{"compound": "A-type yttrium oxide", "system": "under uniaxial strain of -2.4% in the [1-100] direction", "method": "hybrid DFT (HSE06)", "lattice constant a [Å]": 3.596, "lattice constant c [Å]": 5.869, "density [g/cm³]": 5.592, "mean distance to the nearest neighbour [Å]": 2.238, "shortest distance from Y to its first shell of neighbours [Å]": 2.184, "longest distance from Y to its first shell of neighbours [Å]": 2.613, "measured": "unstrained Y2O3 (bcc, Ia-3): density = 5.03 g/cm³"}
{"compound": "Mn2Co2Al7", "space_group": "C2/m, #12", "system": "biaxially strained by -2% in the (001) plane", "method": "DFT (r2SCAN)", "lattice constant a [Å]": 6.096, "lattice constant b [Å]": 7.555, "lattice constant c [Å]": 6.491, "density [g/cm³]": 4.762, "mean distance to the nearest neighbour [Å]": 2.411, "shortest distance from Al to its first shell of neighbours [Å]": 2.363}
{"compound": "PtSbS", "space_group": "P213, #198", "system": "under 2 GPa", "method": "DFT (r2SCAN)", "lattice constant a [Å]": 6.207, "density [g/cm³]": 9.692, "mean distance to the nearest neighbour [Å]": 2.533, "shortest distance from Sb to its first shell of neighbours [Å]": 2.523, "longest distance from Sb to its first shell of neighbours [Å]": 2.628, "change in volume [%]": -1.710, "measured": "PtSbS (ullmannite-type cubic, P213) at ambient pressure: a = 6.174 Å (300 K, powder X-ray diffraction)"}
{"compound": "21H-silicon carbide", "system": "biaxially strained by -1% in the (0001) plane", "method": "hybrid DFT (HSE06)", "lattice constant a [Å]": 3.043, "lattice constant c [Å]": 52.88, "density [g/cm³]": 3.297, "mean distance to the nearest neighbour [Å]": 1.868, "shortest distance from C to its first shell of neighbours [Å]": 1.867, "longest distance from C to its first shell of neighbours [Å]": 1.887, "measured": "unstrained SiC (6H, P63mc): density = 3210 kg/m³ (300 K); unstrained SiC (α, 19-layer, P3m1): a = 3.073, c = 47.75 Å"}
{"compound": "SrScAg2Ga2", "space_group": "P-3m1", "system": "+0.75% uniaxial strain along [0001]", "method": "DFT (r2SCAN)", "lattice constant a [Å]": 4.540, "lattice constant c [Å]": 7.492, "density [g/cm³]": 6.057, "mean distance to the nearest neighbour [Å]": 2.827, "shortest distance from Sr to its first shell of neighbours [Å]": 3.500, "longest distance from Sr to its first shell of neighbours [Å]": 3.746}
{"compound": "Y2NiAl4Si2", "space_group": "I4/mmm", "method": "DFT-PBEsol", "lattice constant a [Å]": 4.075, "lattice constant c [Å]": 19.09, "density [g/cm³]": 4.197, "mean distance to the nearest neighbour [Å]": 2.588}
{"compound": "Co21NiPt2", "space_group": "Immm, #71", "system": "under 1.5 GPa", "method": "DFT-PBEsol", "lattice constant a [Å]": 4.969, "lattice constant b [Å]": 7.010, "lattice constant c [Å]": 14.91, "density [g/cm³]": 10.79, "mean distance to the nearest neighbour [Å]": 2.453, "shortest distance from Ni to its first shell of neighbours [Å]": 2.427}
{"compound": "Sc2FeRu3C2P2", "space_group": "Cm, #8", "system": "biaxially strained by -0.8% in the (100) plane", "method": "DFT (r2SCAN)", "lattice constant a [Å]": 11.06, "lattice constant b [Å]": 3.539, "lattice constant c [Å]": 6.713, "density [g/cm³]": 6.760, "mean distance to the nearest neighbour [Å]": 2.033, "shortest distance from Sc to its first shell of neighbours [Å]": 2.439}
{"compound": "NaCl-type zinc selenide", "system": "under 2 GPa", "method": "DFT (r2SCAN)", "lattice constant a [Å]": 5.275, "density [g/cm³]": 6.533, "mean distance to the nearest neighbour [Å]": 2.637, "shortest distance from Zn to its first shell of neighbours [Å]": 2.637, "longest distance from Zn to its first shell of neighbours [Å]": 2.637, "change in volume [%]": -2.324, "measured": "ZnSe (F-43m) at ambient pressure: density = 5.26 g/cm³ (theoretical density)"}
{"compound": "MnNiSi", "space_group": "P63/mmc, #194", "method": "DFT-PBEsol", "lattice constant a [Å]": 3.907, "lattice constant c [Å]": 5.045, "density [g/cm³]": 7.058, "mean distance to the nearest neighbour [Å]": 2.345, "shortest distance from Ni to its first shell of neighbours [Å]": 2.256, "longest distance from Ni to its first shell of neighbours [Å]": 2.584, "measured": "a = 4.04, c = 5.38 Å (hexagonal Ni2In type, 1273 K)"}
{"compound": "Ag13In3", "space_group": "Amm2", "method": "DFT (r2SCAN)", "lattice constant a [Å]": 8.404, "lattice constant b [Å]": 8.280, "lattice constant c [Å]": 8.338, "density [g/cm³]": 9.998, "mean distance to the nearest neighbour [Å]": 2.894, "shortest distance from In to its first shell of neighbours [Å]": 2.879}
{"compound": "Ti5Te4", "space_group": "I4/m, #87", "system": "under 1.5 GPa", "method": "DFT (r2SCAN)", "lattice constant a [Å]": 10.13, "lattice constant c [Å]": 3.726, "density [g/cm³]": 6.507, "mean distance to the nearest neighbour [Å]": 2.781, "shortest distance from Te to its first shell of neighbours [Å]": 2.767, "longest distance from Te to its first shell of neighbours [Å]": 2.894, "measured": "Ti5Te4 (tetragonal, I4/m) at ambient pressure: a = 10.164, c = 3.772 Å"}
{"compound": "pentacene", "space_group": "P-1, #2", "system": "under 2 GPa", "method": "HSE06+D3", "remark": "doubtful: two programs disagree under rVV10", "lattice constant a [Å]": 6.008, "measured": "C22H14 (P-1): a = 6.256, b = 7.813, c = 14.615 Å (powder, 295 K, energy-dispersive XRD, on the paper's own axes)"}
{"compound": "Mo3WTe8", "space_group": "Imm2, #44", "system": "under uniaxial strain of -0.8% in the [100] direction", "method": "r2SCAN+rVV10", "lattice constant a [Å]": 3.518, "lattice constant b [Å]": 28.46, "lattice constant c [Å]": 6.154, "density [g/cm³]": 8.045, "mean distance to the nearest neighbour [Å]": 2.720, "shortest distance from W to its first shell of neighbours [Å]": 2.722}
{"compound": "LiMnAu2", "space_group": "Fm-3m, #225", "system": "FM configuration", "method": "DFT-PBEsol", "lattice constant a [Å]": 6.218, "density [g/cm³]": 12.59, "mean distance to the nearest neighbour [Å]": 2.692}
{"compound": "C4H4FN3O", "space_group": "P21/c", "method": "HSE06+D3", "lattice constant a [Å]": 4.090, "lattice constant b [Å]": 9.465, "lattice constant c [Å]": 13.14, "density [g/cm³]": 1.751, "mean distance to the nearest neighbour [Å]": 1.164, "β of the conventional cell [°]": 105.7, "measured": "a = 4.063 Å (single crystal, 150 K, single-crystal X-ray diffraction, on the paper's own axes)"}
{"compound": "ScAgHfSe4", "space_group": "Imma", "method": "DFT (r2SCAN)", "lattice constant a [Å]": 7.863, "lattice constant b [Å]": 7.950, "lattice constant c [Å]": 11.21, "density [g/cm³]": 6.132, "mean distance to the nearest neighbour [Å]": 2.624}
{"compound": "wurtz-stannite Cu2CdSiS4", "method": "hybrid DFT (HSE06)", "lattice constant a [Å]": 7.645, "lattice constant b [Å]": 6.500, "lattice constant c [Å]": 6.266, "density [g/cm³]": 4.222, "mean distance to the nearest neighbour [Å]": 2.232, "shortest distance from Cd to its first shell of neighbours [Å]": 2.537, "measured": "a = 7.609, b = 6.481, c = 6.249 Å (single crystal, 296 K, single-crystal XRD, on the paper's own axes), density = 4.27 g/cm³ (orthorhombic, X-ray density)"}
{"compound": "W4ReMo3Sn4", "space_group": "Amm2, #38", "method": "DFT (r2SCAN)", "lattice constant a [Å]": 4.499, "lattice constant b [Å]": 4.499, "lattice constant c [Å]": 21.99, "density [g/cm³]": 12.57, "mean distance to the nearest neighbour [Å]": 2.736}
{"compound": "GaAl3N3Sb", "space_group": "P3m1, #156", "method": "r2SCAN+rVV10", "lattice constant a [Å]": 3.098, "lattice constant c [Å]": 13.90, "density [g/cm³]": 4.520, "mean distance to the nearest neighbour [Å]": 2.008}
{"compound": "Ca5P8", "space_group": "C2/m, #12", "system": "biaxially strained by -1% in the (001) plane", "method": "hybrid DFT (HSE06)", "lattice constant a [Å]": 6.845, "lattice constant b [Å]": 11.78, "lattice constant c [Å]": 7.516, "density [g/cm³]": 2.582, "mean distance to the nearest neighbour [Å]": 2.437, "shortest distance from P to its first shell of neighbours [Å]": 2.141, "measured": "Ca5P8 (C2/m): a = 6.899, b = 11.883 Å (experimental cell quoted from ICSD 74854, on the paper's own axes)"}
{"compound": "α-TiAu", "method": "DFT (r2SCAN)", "lattice constant a [Å]": 3.327, "lattice constant c [Å]": 6.091, "density [g/cm³]": 12.06, "mean distance to the nearest neighbour [Å]": 2.722, "shortest distance from Ti to its first shell of neighbours [Å]": 2.722, "longest distance from Ti to its first shell of neighbours [Å]": 3.327, "measured": "a = 3.33 Å (TiCu type (B11), room-temperature phase)"}
{"compound": "CdBe4S3Te2", "space_group": "Imm2, #44", "method": "hybrid DFT (HSE06)", "lattice constant a [Å]": 3.732, "lattice constant b [Å]": 3.788, "lattice constant c [Å]": 27.32, "density [g/cm³]": 4.299, "mean distance to the nearest neighbour [Å]": 2.252, "shortest distance from Cd to its first shell of neighbours [Å]": 2.526}
{"compound": "Mg4Zn3O7", "space_group": "R-3m, #166", "system": "under 4 GPa", "method": "DFT (r2SCAN)", "lattice constant a [Å]": 2.972, "lattice constant c [Å]": 50.91, "density [g/cm³]": 5.186, "mean distance to the nearest neighbour [Å]": 2.091, "shortest distance from O to its first shell of neighbours [Å]": 2.077, "longest distance from O to its first shell of neighbours [Å]": 2.125}